DFT results

compound	symmetry	system	method	remark	result	expt.
HfGeO4	Cmmm	-	PBE0@PBE	-	theoretical minimum direct band gap 4.304 eV	-
Ba2FeVO6	No. 123	-	DFT-PBE	-	mean atomic volume 12.8 Å³/atom	-
hawleyite (CdS)	-	+1% biaxial strain in the (001) plane	CHGNet 0.3.0 (machine-learned potential)	-	strain energy 0.255 meV atom⁻¹; average in-plane stress (σxx + σyy)/2 (tensile > 0) 0.206 GPa	-
WPBr	No. 187	on the lattice of WPCl	DFT (LDA)	-	N(E) within ~0.2 eV of EF 0.752 states/eV per atom	-
Sr3Hg2	No. 127	-	DFT-PBE	doubtful	N(E) within ~0.2 eV of EF 0.930 states/eV per atom	-
TiCr3N4	No. 221	-	DFT-PBE	doubtful	N(E) within ~0.2 eV of EF 0.507 states/eV per atom	-
WSiC2	Pm	+1% uniaxial strain along [010]	SevenNet-l3i5 (machine-learned potential)	-	strain energy 0.871 meV atom⁻¹; uniaxial stress (tension positive) 2.339 GPa	-
fluorite-type Al2Cu	Fm-3m	-1.5% biaxial strain in the (001) plane	SCAN	-	N(E) within ~0.2 eV of EF 0.267 states/eV per atom; mean magnitude of the group velocity on the Fermi surface 11.80 10⁵ m/s	-
Mg2Hg6SeSTe6	No. 160	-	DFT-PBEsol	-	ΔEf -0.32 eV per atom	-
zinc-blende HfN	-	-	PET-MAD-S 1.6 (machine-learned potential)	-	ΔEf -1.66 eV per atom	HfN (Fm-3m): formation enthalpy = -373.6 kJ/mol (298 K, Kubaschewski thermochemical tables)
Ta2W2Se5Te3	P3m1	+4.5% biaxial strain in the (0001) plane	DFT (LDA)	-	theoretical band gap 0.00 eV	-
HfRuMoN3	No. 107	-	DFT-PBEsol	-	ΔEf -0.59 eV per atom	-
rock-salt RbBr	No. 225	at 4 GPa	DFT-r2SCAN	-	a-axis length 6.524 angstrom; volumetric mass density 3.957 g cm⁻³; average distance from each atom to its closest neighbor 3.262 angstrom; minimum first-shell distance around Br 3.262 angstrom; longest Br–X distance (X = first-shell neighbor) 3.262 angstrom; volumetric strain -16.46 %	RbBr (Fm-3m) at ambient pressure: density = 3.35 g/cm³ (single crystal, 300 K); RbBr (rock-salt, Fm-3m) at ambient pressure: a = 6.85 Å (298 K)
WMoSeSTe2	No. 156	+0.8% uniaxial strain along [11-20]	DFT-HSE06	-	theoretical band gap 0.96 eV	-
TiMoN2	No. 187	-	PET-OMAD-S (machine-learned potential)	-	C44 179.4 GPa	-
Ti4N4SO	No. 8	-	DFT-PBEsol	-	theoretical band gap 1.80 eV	-
AgSn2	I4/mmm	-	DFT-PBE	-	theoretical band gap 0.00 eV	-
Rb2AuAlF6	No. 225	-	DFT-HSE06	-	theoretical minimum direct band gap 3.298 eV	-
Rb2CuSbCl6	No. 164	-	PET-OMat-S (machine-learned potential)	-	ΔEf -1.37 eV per atom	-
MnCoGeSi	P21	+2% biaxial strain in the (001) plane	MACE-MPA-0 (machine-learned potential)	-	mean atomic volume 12.2 Å³/atom	-
ZrN	No. 194	+2.25% biaxial strain in the (10-10) plane, other dimensions held	PET-OMat-S (machine-learned potential)	-	strain energy 20.07 meV atom⁻¹; average in-plane stress (σxx + σyy)/2 (tensile > 0) 11.25 GPa	-
FeCoB2	No. 119	-	DFT-r2SCAN	-	magnetization M 0.45 μB per atom	-
TiTaRuAl	No. 47	-	PET-OMat-S (machine-learned potential)	-	wavenumber of the lowest-lying optical phonon at the Brillouin zone centre (negative if imaginary) 122.1 1/cm	-
AuLiI2	No. 160	-	DFT-PBEsol	doubtful	lattice constant c 21.45 angstrom	-